In the lab, Tl2InGaTe4 (alloy, I4/mcm) shows a band gap of 0.85 eV (thermal gap from resistivity and Hall carrier density). Tl2InGaTe4 in I-42m, #121 was studied in HSE06, where its theoretical direct gap Eg^dir equals 1.02 eV.

Within HSE06, Rb2UTiO6 in R3m, #160 is found to have a theoretical direct gap Eg^dir of 3.53 eV and a theoretical Eg (with SOC) of 3.15 eV.

Within HSE06, Sr2ScTaO6 in I4/m, #87 is found to have a theoretical direct gap Eg^dir of 5.11 eV, a ρ_calc of 6.32 g/cm³ and a signed distance to the hull of all other phases (positive above) of -65 meV per atom.

Within HSE06, Bi2HgSe2Br4 in C2/m, #12 is found to have a theoretical direct gap Eg^dir of 2.28 eV.

Hg2CdSe2I2 in P-4m2 was studied in r²SCAN+rVV10, where its theoretical direct gap Eg^dir equals 0.76 eV.

Within HSE06, Mn2TlAsSe in I4mm, #107 is found to have a theoretical direct gap Eg^dir of 1.70 eV.

Within HSE06, CdHTeF in P6cc, #184 is found to have a theoretical direct gap Eg^dir of 1.64 eV and a theoretical Eg (with SOC) of 1.38 eV.

Ga2OSe2 in P-3m1 was studied in HSE06, where its theoretical direct gap Eg^dir equals 3.00 eV.

NaSbSCl2 in Cmcm was studied in r2SCAN, where its theoretical direct gap Eg^dir equals 2.57 eV.

Experimentally, BiSeBr (Pnma) has a smallest direct gap of 1.54 eV (film, room-temperature photoluminescence peak). Within HSE06, bismuth selenobromide (BiSeBr) in Pnma, #62 is found to have a theoretical direct gap Eg^dir of 2.37 eV.

Within HSE06, ScGe2F7 in Immm, #71 is found to have a theoretical direct gap Eg^dir of 5.08 eV.

As measured, CsCu2Br3 (Cmcm) has an optical gap of 3.89 eV (powder, photoluminescence excitation peak at room temperature). Within HSE06, CsCu2Br3 in Cmcm is found to have a theoretical direct gap Eg^dir of 3.08 eV.

Within HSE06, ZnGeCl4 in P2_1/c, #14 is found to have a theoretical direct gap Eg^dir of 4.76 eV.

Within HSE06, CuZn2AlS4 in I-42m, #121 is found to have a theoretical direct gap Eg^dir of 3.02 eV, a ρ_calc of 3.76 g/cm³ and a signed distance to the hull of all other phases (positive above) of 1 meV per atom.

Nb2S4IBr3 in Cm, #8 was studied in r²SCAN+D4, where its theoretical direct gap Eg^dir equals 0.99 eV.

When GeI2 (P-3m1) is measured, the band gap is 2.59 eV (optical measurement). Within HSE06, 1T-germanium diiodide is found to have a theoretical direct gap Eg^dir of 2.56 eV.

Within HSE06, ZnGa2P4 in P2_1, #4 is found to have a theoretical direct gap Eg^dir of 2.08 eV.

Within HSE06, Pb2HgI6 in P-1 is found to have a theoretical direct gap Eg^dir of 2.79 eV.

Within HSE06, YAuO2 in P6_3/mmc, #194 is found to have a theoretical direct gap Eg^dir of 3.62 eV.

In experiments on BN (hexagonal (h-BN), P63/mmc), the smallest direct gap is 6.4 eV (film, 300 K, photocurrent spectroscopy). BN in Immm was studied in HSE06, where its theoretical direct gap Eg^dir equals 6.01 eV.

Li2SnI6 in P-31m, #162 was studied in HSE06, where its theoretical direct gap Eg^dir equals 1.53 eV.

Within HSE06, NaCu2NbS4 in P-42m is found to have a theoretical direct gap Eg^dir of 3.06 eV.

Within r²SCAN+D4, Li3YBi2Se2S4 in C2/m, #12 is found to have a theoretical direct gap Eg^dir of 2.47 eV.

Within r²SCAN+rVV10, orthorhombic barium bromide in Pnma, #62 is found to have a theoretical direct gap Eg^dir of 4.66 eV.